PBEsol predicts that InAlPBi [R3m] (-3% biaxial strain in the (0001) plane) has a volume per atom of 27.2 Å^3/atom.
MS2 gives Al2InGaO6 [P-6m2] (remark: doubtful: it includes the strain energy of another functional's geometry) a ΔE_f of -2.03 eV atom⁻¹.
r2SCAN gives MnCoNi [P3m1] a net magnetic moment μ of 2.03 μB per atom.
SevenNet-l3i5+D3(BJ) (machine-learned potential) predicts that calcium titanium oxide [P4mm] (remark: without LO-TO splitting) has a highest phonon wavenumber at q = 0 (without LO–TO splitting) of 639 cm^-1.
Experimentally, W (Im-3m) has a volume of 15.85 Å³/atom (diffraction). PBEsol gives α-tungsten a volume per atom of 15.7 Å^3/atom.
GFN1-xTB (tight binding) predicts that GeSi2 [C2/m] (uniaxially strained by +2.4% along [100]) has a strain energy per atom of 4.918 meV atom⁻¹ and a uniaxial stress σ (positive in tension) of 2.859 GPa.
LDA gives LaAgZn [P-6m2] (remark: doubtful: it includes the strain energy of another functional's geometry) a ΔE_f of -0.28 eV atom⁻¹.
PBEsol gives TlRbNiF4 [I4mm] a volume per atom of 16.2 Å^3/atom.
r2SCAN gives MgZnO2 [C2/m] (remark: without LO-TO splitting) a highest phonon wavenumber at q = 0 (without LO–TO splitting) of 593 cm^-1.
PBEsol predicts that V3Mn3Pb2 [Pm] (keeping the V3Mn3Sn2 lattice) has a DOS within ~0.2 eV of E_F of 0.803 states/eV per atom, a near-E_F spin polarization of 15.15 % and a highest spin moment of any atom of 1.756 μ_B.
SevenNet-0 (machine-learned potential) gives TaNb5N6 [Cm] a volume per atom of 11.1 Å^3/atom.
Measurements on CaTe (Fm-3m) find an optical gap of 4.1 eV. LDA (VWN) predicts that rock-salt calcium telluride has a calculated band gap of 1.22 eV.
Measurements on ZnSe (F-43m) find a volume of 22.76 Å³/atom (diffraction). PBE+D3 gives zinc-blende ZnSe [F-43m] a volume per atom of 22.6 Å^3/atom.
LDA gives LiWO2 [R-3m] (remark: doubtful) an average Fermi velocity of 8.347 10⁵ m/s.
r2SCAN predicts that TiVGe4 [F222] has a DOS within ~0.2 eV of E_F of 0.424 states/eV per atom.
PBE gives InAlP2 [P-4m2] (uniaxially strained by +1% along [110]) (remark: without LO-TO splitting) a highest phonon wavenumber at q = 0 (without LO–TO splitting) of 399 cm^-1.
PBEsol gives Mg5ZnO6 [P31m] (P = 10 GPa) a lowest ω_opt(Γ) (< 0 if imaginary) of 157.1 cm^-1, an average high-frequency dielectric constant of 3.183, a n_∞ (orientational average) of 1.784 and a signed birefringence (n_ε − n_ω) of 0.030.
PBE predicts that RbCuTaN2 [P-4m2] has an a-axis length of 3.775 Å, a lattice constant c of 6.612 Å, a density of 6.309 g/cc and a ⟨d_NN⟩ of 2.275 Å.
PBEsol gives ScGa2AlO6 [R3] a calculated E_g^dir of 3.755 eV.
In experiments on BaTiO3 (Pm-3m), the density is 6.017 g/cm³ (cubic, above 393 K) and a = 3.996 Å (cubic perovskite). PBEsol gives cubic BTO a density of 6.122 g/cc, a ⟨d_NN⟩ of 2.157 Å, an a-axis length of 3.984 Å and a smallest separation between any titanium atom and another atom of 1.992 Å.
PBEsol gives 24R-zinc sulphide (uniaxially strained by +1% along [0001]) an average lateral strain of -0.245 %.
r2SCAN+rVV10 gives HfZrN2 [C2/m] (remark: doubtful: it includes the strain energy of another functional's geometry) a ΔE_f of -2.04 eV atom⁻¹.
r2SCAN+D3(BJ) gives SnBiBr [P3m1] (P = 1 GPa) a DOS within ~0.2 eV of E_F of 0.408 states/eV per atom and an average Fermi velocity of 8.434 10⁵ m/s.
r2SCAN gives MgZn4O5 [I-4m2] (P = 5 GPa) a m_e* of 0.24 m_e.